DFT results

- Cs2Y2Hg2SeS5 [Amm2, #38]: MACE-MPA-0 (machine-learned potential) formation energy -1.29 eV per atom
- Ga2TeSe [P-6m2, #187]: r²SCAN+D3(BJ) formation energy -0.52 eV per atom
- Sc4ZrTi2O12 [R-3, #148]: r²SCAN (remark: doubtful: it includes the strain energy of another functional's geometry) formation energy -3.64 eV per atom
- MgZrNi2In [Cmmm]: GGA-PBEsol formation energy -0.32 eV per atom
- Sr2PdO3 [Immm]: GGA-PBEsol formation energy -2.14 eV per atom
- SnSi2Ge3 [P3m1]: WC (remark: doubtful: it includes the strain energy of another functional's geometry) formation energy 0.07 eV per atom
- CsRb3Au7Sn2 [R3m]: GGA-PBEsol formation energy -0.30 eV per atom
- AlGa5As6 [Cm, #8]: GGA-PBE formation energy -0.37 eV per atom
- ScInN2 [P3m1, #156]: r²SCAN formation energy -1.00 eV per atom
- NiPt [R-3m, #166]: revPBE formation energy -0.07 eV per atom [expt.: NiPt (P4/mmm): formation enthalpy -19 kJ/mol, or -0.096 eV/atom (298 K, calorimetry)]
- NbMoSe4 [Pmmn, #59]: MACE-MPA-0 (machine-learned potential) (remark: doubtful: it includes the strain energy of another functional's geometry) formation energy -0.72 eV per atom
- La2Zn6Sn3 [P-62m, #189]: LAK (remark: doubtful: it includes the strain energy of another functional's geometry) formation energy -0.34 eV per atom
- Li2AlInSe4 [I-4, #82]: RPBE formation energy -0.96 eV per atom
- rock-salt GeC [Fm-3m]: GGA-PBEsol formation energy 1.13 eV per atom
- NaAg3Ge2S6 [P1, #1]: r²SCAN formation energy -0.47 eV per atom
- CsTlTiF6 [P3m1, #156]: LDA (remark: doubtful: it relaxed to a cell whose proportions differ from the given one's by over 8%) formation energy -3.18 eV per atom
- CsCl-type CoGa: MACE-MPA-0 (machine-learned potential) formation energy -0.29 eV per atom [expt.: formation enthalpy -71 kJ/mol (B2)]
- Cd2SSe [P4/nmm, #129]: GGA-PBEsol formation energy -0.51 eV per atom
- Au4In4Sn3Sb [Pm]: SCAN (remark: doubtful: it includes the strain energy of another functional's geometry) formation energy -0.25 eV per atom
- In6Se5S [Cm, #8]: r²SCAN (remark: doubtful: it includes the strain energy of another functional's geometry) formation energy -0.64 eV per atom
- MgZnSnO4 [Imma, #74]: r²SCAN+D3(BJ)-ATM formation energy -2.08 eV per atom
- SrSnP [P4/nmm, #129]: SevenNet-l3i5 (machine-learned potential) formation energy -0.76 eV per atom
- Sn3S5Se [R3, #146], 2D sheet, 1 layer: PBEsol+D3(BJ) (remark: doubtful: it includes the strain energy of another functional's geometry) formation energy -0.46 eV per atom
- GeSb2Se4 [R3m]: PET-MAD-S 1.6 (machine-learned potential) (remark: doubtful: it includes the strain energy of another functional's geometry) formation energy -0.21 eV per atom
- RuWO5 [Amm2]: GGA-PBEsol formation energy -1.62 eV per atom
- Hg8SSeTe6 [Pmm2, #25]: GGA-PBE formation energy -0.14 eV per atom
- Bi4Sb2Se3Te6 [Cm, #8], 2D sheet, 1 layer: PET-OMAD-S+D3(BJ) (machine-learned potential) formation energy -0.11 eV per atom
- scotlandite (PbSO3): GGA-PBE (remark: doubtful: it includes the strain energy of another functional's geometry) formation energy -1.26 eV per atom [expt.: PbSO3 (Pnma): formation enthalpy -1.36 eV/atom (298.15 K)]
- HfGa [P-6m2, #187]: PET-OMat-S (machine-learned potential) formation energy -0.27 eV per atom
- SbGaSe2Te [Cm, #8], 2D sheet, 1 layer: PBE+D3(BJ) formation energy -0.23 eV per atom
- Fe5Pt3Ni4 [Pm]: LDA (remark: doubtful: it includes the strain energy of another functional's geometry) formation energy -0.07 eV per atom
- HfTiSi4 [F222, #22]: GGA-PBEsol formation energy -0.61 eV per atom